Computed values

Compound, Space group, Case, measured, Method, Remark, Result
Ga5Al3Se8, P3m1, -, -, PBE+D3(BJ), -, computed lowest direct bandgap 1.233 eV
GaBPSb, P3m1, -, -, PBEsol+D3(BJ), -, formation energy from the elements 0.0 eV atom⁻¹
TaSbO5, Amm2, "-2.4% uniaxial deformation along [010], cell otherwise fixed", -, DFT-PBEsol, -, electron effective mass m* 0.49 m₀
Nb2CN, Fd-3m, -, -, PET-OMAD-S (machine-learned potential), -, relative energy E_rel (reference: P4/mmm ordering) -56.17 meV atom⁻¹
Al2SeS, Pmn21, +1% [001] uniaxial strain, -, HSE06@PBE, -, computed lowest direct bandgap 2.474 eV
Pb4C3Ge, P-4m2, -, -, DFT-PBEsol, -, volume per atom 21 Å³/atom
LaMnCo, Imma, -1.5% biaxial strain in the (001) plane, -, LDA (VWN), -, net spin moment 1.0 Bohr magnetons per atom
ScAlO3, I4/mcm, -, -, SCAN, -, electron effective mass m* 1.17 m₀
PbSnO2S, I4mm, -, -, DFT-r2SCAN, doubtful: it includes the strain energy of another functional's geometry, formation energy from the elements -1.0 eV atom⁻¹
InGa2Sb3, P3m1, -, -, PET-OMAD-S (machine-learned potential), -, elastic constant C44 19.58 GPa; Poisson's ratio (Hill) 0.281; H_V (empirical estimate) 3.455 GPa; isotropic aggregate V_P 3.656 km s⁻¹; transverse elastic wave velocity in the polycrystal 2.018 km s⁻¹; Debye temperature Θ_D from the average sound velocity 214.2 K
Chevrel phase Mo6FeSe8, R-3, -, -, DFT-PBE, -, volume per atom 20 Å³/atom
Sr2PtO2S2, Imm2, -, -, MACE-MPA-0 (machine-learned potential), -, volume per atom 20 Å³/atom
Mo2S3Te, Imm2, -, -, PBE+D3(BJ), -, lattice parameter a 3.229 Å; cell parameter along the b axis 25.65 Å; cell length c 5.553 Å; crystallographic density D_x 6.003 g/cc; mean NN distance 2.450 Å; shortest bond length from S to its first coordination sphere 2.387 Å
InAlSb2, R3m, -1% [0001] uniaxial strain, -, DFT-PBE, -, volume per atom 33 Å³/atom
SbTe3, R3m, on the lattice of BiTe3, -, DFT-PBEsol, -, mean NN distance 3.134 Å; mean bond length between the Sb site and its 6 nearest neighbours 3.105 Å
LiAuO, Cmme, -, -, DFT-PBEsol, -, volume per atom 14 Å³/atom
BaTe2, I4/mcm, -1% biaxial strain in the (001) plane, -, GW (G0W0 from PBE), -, computed E_gap 0.9 eV
W2N, R-3m, -, -, WC, -, DOS near E_F (about ±0.2 eV) 0.543 states/eV per atom; Fermi-surface average of v_F 4.100 10⁵ m/s
PtCuAl2, P4mm, -, -, DFT (LDA), doubtful: it includes the strain energy of another functional's geometry, formation energy from the elements -0.4 eV atom⁻¹
Nb2TiN3, I4/mmm, -, -, DFT-PBEsol, -, lowest ω_opt(Γ) (< 0 if imaginary) 124.8 cm⁻¹
GeSi3, C2/m, at 4 GPa, -, GFN1-xTB (tight binding), -, volume per atom 22 Å³/atom
CdZnO2, Pmc21, +2% [001] uniaxial strain, -, RPBE, -, strain energy per atom 1.763 meV atom⁻¹; uniaxial stress (tension positive) 2.000 GPa
Ga5Al3N8, P1, -, -, PET-MAD-S 1.6 (machine-learned potential), -, volume per atom 11 Å³/atom
LiNbSe3, C2, -, -, DFT-PBE, -, DOS near E_F (about ±0.4 eV) 0.368 states/eV per atom; relative energy E_rel (reference: C2/m ordering) 39.95 meV atom⁻¹
Pb3SnSeTe3, P4/mmm, -0.5% uniaxial strain along [110], -, DFT-PBEsol, -, average transverse strain 0.022 %
Al3GaAs4, R3m, -, -, DFT-PBEsol, -, formation energy from the elements -0.4 eV atom⁻¹
LiAg2Ga, Fm-3m, -, -, DFT-PBE, -, lowest ω_opt(Γ) (< 0 if imaginary) 92.74 cm⁻¹
cubic SrHfO3, Pm-3m, -, -, DFT-r2SCAN, without LO-TO splitting, maximum zone-center phonon frequency (no LO-TO splitting) 590 cm⁻¹
GaAlO3, R3c, -, -, DFT-PBEsol, -, volume per atom 9 Å³/atom
Mg3Zn2CdS3Se3, P31m, -2.4% [0001] uniaxial strain, -, PET-OMAD-S (machine-learned potential), -, volume per atom 23 Å³/atom
orthorhombic tridymite (SiO2), C2221, "+2.4% biaxial strain parallel to (001), zero out-of-plane strain", "unstrained SiO2 (P42/mnm): optical gap 8.75 eV (single crystal, 290 K, optical absorption threshold)", HSE06@PBE, -, computed lowest direct bandgap 7.247 eV
FeCo6Pt, P4/mmm, -, -, PET-OMat-S (machine-learned potential), -, formation energy from the elements 0.0 eV atom⁻¹